Computed values

With r²SCAN, we obtain for Sr3CoNbO7 (Aea2) a maximum local moment m_max of 2.72 Bohr magnetons, a spontaneous magnetization of 0.00 T and an energy gain of the FM state over the most stable alternative spin configuration of -112 meV per magnetic atom. Calculations on TcFe3Si8 (P4/mmm) with r²SCAN (remark: the magnetic order is undecided) yield a maximum local moment m_max of 0.76 Bohr magnetons, a spontaneous magnetization of 0.00 T, an absolute value of the spin polarization at EF of 0.00 % and an energy gain of the FM state over the most stable alternative spin configuration of -12 meV per magnetic atom. With r²SCAN, we obtain for Ti5Fe3 (P4/mmm) (remark: the magnetic order is undecided) a maximum local moment m_max of 0.64 Bohr magnetons, a spontaneous magnetization of 0.04 T, an absolute value of the spin polarization at EF of 9 % and an energy gain of the FM state over the most stable alternative spin configuration of 1 meV per magnetic atom. With r²SCAN, we obtain for MnIr3 (Pm-3m) a maximum local moment m_max of 3.41 Bohr magnetons, a spontaneous magnetization of 0.00 T, an absolute value of the spin polarization at EF of 0.00 % and an energy gain of the FM state over the most stable alternative spin configuration of -40 meV per magnetic atom. With r²SCAN+U, we obtain for trirutile Ta2VO6 a maximum local moment m_max of 2.15 Bohr magnetons, a spontaneous magnetization of 0.00 T and an energy gain of the FM state over the most stable alternative spin configuration of -10 meV per magnetic atom. Calculations on BaLaMgRuO6 (I-4) with r²SCAN yield a maximum local moment m_max of 1.54 Bohr magnetons, a spontaneous magnetization of 0.00 T and an energy gain of the FM state over the most stable alternative spin configuration of -32 meV per magnetic atom. Calculations on ThCr2Si2-type LaCo2Si2 with r²SCAN yield a maximum local moment m_max of 0.77 Bohr magnetons, a spontaneous magnetization of 0.00 T, an absolute value of the spin polarization at EF of 0.00 % and an energy gain of the FM state over the most stable alternative spin configuration of -11 meV per magnetic atom. In the lab, MnN (θ, tetragonally distorted rocksalt, I4/mmm) shows an ordered moment of 3.3 μB (for Mn, 298 K, neutron powder diffraction). Calculations on rock-salt manganese mononitride with r²SCAN yield a maximum local moment m_max of 3.30 Bohr magnetons, a spontaneous magnetization of 0.00 T, an absolute value of the spin polarization at EF of 0.00 % and an energy gain of the FM state over the most stable alternative spin configuration of -121 meV per magnetic atom. Calculations on Y12Co6Ag (Im-3) with r²SCAN yield a maximum local moment m_max of 0.91 Bohr magnetons, a spontaneous magnetization of 0.02 T, an absolute value of the spin polarization at EF of 38 % and an energy gain of the FM state over the most stable alternative spin configuration of 10 meV per magnetic atom. Calculations on CdCrO(PO4) (C2/c) with HSE06 yield a maximum local moment m_max of 2.35 Bohr magnetons, a spontaneous magnetization of 0.00 T and an energy gain of the FM state over the most stable alternative spin configuration of -26 meV per magnetic atom. Calculations on YCo2Si (Pnma) with r²SCAN yield a maximum local moment m_max of 1.27 Bohr magnetons, a spontaneous magnetization of 0.00 T, an absolute value of the spin polarization at EF of 0.00 % and an energy gain of the FM state over the most stable alternative spin configuration of -8 meV per magnetic atom. Calculations on Fe2VGa (Fm-3m) with r²SCAN yield a maximum local moment m_max of 2.19 Bohr magnetons, a spontaneous magnetization of 0.00 T and an absolute value of the spin polarization at EF of 0.00 %. Experimentally, Mn2Sb (P4/nmm) has an ordered moment of 2.13 μB (single crystal, for Mn, single-crystal neutron diffraction extrapolated to 0 K) and a saturation magnetisation of 0.29 T (293 K). With r²SCAN, we obtain for Cu2Sb-type dimanganese antimonide (remark: the magnetic order is undecided) a maximum local moment m_max of 4.25 Bohr magnetons, a spontaneous magnetization of 0.18 T, an absolute value of the spin polarization at EF of 49 % and an energy gain of the FM state over the most stable alternative spin configuration of -71 meV per magnetic atom. Calculations on InVO3 (Pnma) with r²SCAN+U (remark: the magnetic order is undecided) yield a maximum local moment m_max of 1.53 Bohr magnetons, a spontaneous magnetization of 0.00 T and an energy gain of the FM state over the most stable alternative spin configuration of -1 meV per magnetic atom. Calculations on Fe8Pt (I4/mmm) with r²SCAN yield a maximum local moment m_max of 3.12 Bohr magnetons, a spontaneous magnetization of 2.38 T, an absolute value of the spin polarization at EF of 53 % and an energy gain of the FM state over the most stable alternative spin configuration of 11 meV per magnetic atom. With r²SCAN, we obtain for ScZr (P-6m2) a maximum local moment m_max of 0.14 Bohr magnetons, a spontaneous magnetization of 0.07 T, an absolute value of the spin polarization at EF of 3 % and an energy gain of the FM state over the most stable alternative spin configuration of 4 meV per magnetic atom.